{"formula": "TlGaSe₂", "sg": "P-6m2", "xc": "LAK", "remark": "doubtful: it includes the strain energy of another functional's geometry", "formation energy [eV atom⁻¹]": -0.38}
{"formula": "ScGa₃Al₂N₆", "sg": "P3m1", "case": "pressure: 4 GPa", "xc": "DFT (PBEsol)", "theoretical E_g (direct) [eV]": 2.744}
{"formula": "Co₂Ni₂CuPd", "sg": "P3m1", "xc": "DFT (PBE)", "net magnetic moment μ [μB per atom]": 0.83}
{"formula": "GeZr2O6", "sg": "Immm", "xc": "DFT (LDA)", "formation energy [eV atom⁻¹]": -2.99}
{"formula": "YAl₂N₃", "sg": "P-3m1", "xc": "DFT (LDA)", "V/N [Å^3/atom]": 12.2}
{"formula": "defect chalcopyrite CdAl₂S₄", "xc": "SCAN", "theoretical band gap [eV]": 3.33, "observed": "band gap = 3.94 eV (single crystal, 85 K, transmittance and reflectance)"}
{"formula": "Ta4CN2", "sg": "I4/mmm", "xc": "PET-MAD-S 1.6 (machine-learned potential)", "V/N [Å^3/atom]": 12.0}
{"formula": "LaAlGa₂O₆", "sg": "R3", "xc": "DFT (PBEsol)", "formation energy [eV atom⁻¹]": -2.54}
{"formula": "LaYAl2O6", "sg": "I-42m", "case": "at 1.5 GPa", "xc": "DFT (r2SCAN)", "lattice constant a [Å]": 5.262, "unit-cell parameter c [Å]": 7.538, "D_calc [g/cc]": 6.011, "average nearest-neighbor distance [Å]": 1.995}
{"formula": "ordered NiGe₀.₅Si₀.₅", "sg": "Pmn2₁", "xc": "DFT (PBEsol)", "lattice constant a [Å]": 3.359, "lattice parameter b [Å]": 5.257, "unit-cell parameter c [Å]": 5.648, "D_calc [g/cc]": 7.263, "average nearest-neighbor distance [Å]": 2.295, "minimum first-shell distance around Ni [Å]": 2.256}
{"formula": "W₂Re₂S₇Se", "sg": "Pm", "xc": "SevenNet-0 (machine-learned potential)", "remark": "doubtful: it includes the strain energy of another functional's geometry", "formation energy [eV atom⁻¹]": -0.60}
{"formula": "HfZrTaO₆", "sg": "P3m1", "case": "+1.12% shear deformation between [11-20] and [0001]", "xc": "PET-MAD-S 1.6 (machine-learned potential)", "E_strained − E_unstrained [meV atom⁻¹]": 0.782, "shear stress component [GPa]": 2.135}
{"formula": "Y₃TaO₇", "sg": "Cmcm", "case": "pressure: 4 GPa", "xc": "DFT (PBEsol)", "directionally averaged hole effective mass (harmonic mean) [m₀]": 1.764}
{"formula": "4H-SiC", "case": "+1% uniaxial deformation along [0001]", "xc": "DFT (r2SCAN)", "V/N [Å^3/atom]": 10.4, "observed": "unstrained SiC (R3m): volume = 10.35 Å³/atom (diffraction)"}
{"formula": "RbFe₂Bi₂", "sg": "I4/mmm", "case": "spins antiparallel between neighbouring (110) planes", "xc": "DFT (PBEsol)", "V/N [Å^3/atom]": 24.9}
{"formula": "CSi₃", "sg": "R3m", "case": "biaxially strained by +2.4% in the (0001) plane", "xc": "DFT (PBE)", "lattice constant a [Å]": 3.487, "unit-cell parameter c [Å]": 17.55, "D_calc [g/cc]": 2.595, "average nearest-neighbor distance [Å]": 2.049, "minimum first-shell distance around Si [Å]": 1.925, "distance from Si to its farthest first-shell neighbor [Å]": 2.353}
{"formula": "PbSnO₂", "sg": "P4mm", "case": "uniaxially strained by +1.5% along [110], zero transverse strain", "xc": "DFT (LDA)", "electron band mass [m₀]": 0.25}
{"formula": "PbZrO₃", "sg": "P4mm", "case": "biaxially strained by -1% in the (001) plane", "xc": "PET-MAD-S 1.6 (machine-learned potential)", "remark": "without LO-TO splitting", "top zone-centre optical mode [cm⁻¹]": 560}
{"formula": "VSn₂S₃Se₃", "sg": "P3m1", "case": "biaxially strained by -2% in the (0001) plane", "xc": "PBE+D3(BJ)", "strain along the (0001) plane normal [%]": 1.752}
{"formula": "Ag₂GaAlO₄", "sg": "P-6m2", "xc": "MACE-MPA-0 (machine-learned potential)", "G_H [GPa]": 61.63, "VRH-averaged elastic modulus E [GPa]": 162.3, "c11 [GPa]": 241.1, "c12 [GPa]": 86.29, "c13 [GPa]": 67.04, "c33 [GPa]": 439.1}
{"formula": "InGa₂Sb₃", "sg": "P3m1", "xc": "PET-OMAD-S (machine-learned potential)", "V/N [Å^3/atom]": 30.5}
{"formula": "Au3Cu5Sn8", "sg": "P-3m1", "xc": "PW91", "density of states within about 0.4 eV of the Fermi energy [states/eV per atom]": 0.348}
{"formula": "Na3MnCPO7", "sg": "P21/m", "case": "-2% uniaxial strain along [001]", "xc": "DFT (PBEsol)", "net magnetic moment μ [μB per atom]": 0.38}
{"formula": "Mg₃CuS₄", "sg": "P-6m2", "xc": "DFT (r2SCAN)", "net magnetic moment μ [μB per atom]": 0.12}
{"formula": "InCuGa2O4", "sg": "P-6m2", "xc": "DFT (PBEsol)", "lattice constant a [Å]": 2.981, "unit-cell parameter c [Å]": 12.23, "D_calc [g/cc]": 6.735, "average nearest-neighbor distance [Å]": 1.970}
{"formula": "HfSe₂", "sg": "P6₃/mmc", "xc": "PBE+D3(BJ)", "G_H [GPa]": 18.75, "VRH-averaged elastic modulus E [GPa]": 48.68, "relative energy (octahedral 1T polymorph taken as zero) [meV atom⁻¹]": 175.8, "isotropic Poisson ratio (VRH)": 0.298}
{"formula": "PtCu₃Al₈", "sg": "C2", "xc": "SevenNet-0 (machine-learned potential)", "V/N [Å^3/atom]": 15.2}
{"formula": "CdZnIn4O8", "sg": "F-43m", "xc": "DFT (PBE)", "remark": "doubtful", "directionally averaged hole effective mass (harmonic mean) [m₀]": 3.944}
{"formula": "NbMoSi₄", "sg": "Cmme", "xc": "optB88-vdW", "formation energy [eV atom⁻¹]": -0.32}
{"formula": "CsTlFBr", "sg": "P4mm", "xc": "DFT (r2SCAN)", "electron band mass [m₀]": 0.47}
{"formula": "HfMoN₂", "sg": "P-6m2", "case": "+0.75% shear deformation between [11-20] and [0001]", "xc": "DFT (PBEsol)", "density of states within about 0.2 eV of the Fermi energy [states/eV per atom]": 0.278, "mean carrier speed at the Fermi energy [10⁵ m/s]": 2.502, "E_strained − E_unstrained [meV atom⁻¹]": 0.373, "shear stress component [GPa]": 1.468}
{"formula": "Sn₂GeSi₃N₈", "sg": "Pm", "case": "-3.6% uniaxial deformation along [001]", "xc": "DFT (PBE)", "distance from Sn to its farthest first-shell neighbor [Å]": 2.085, "average lateral strain [%]": 1.032}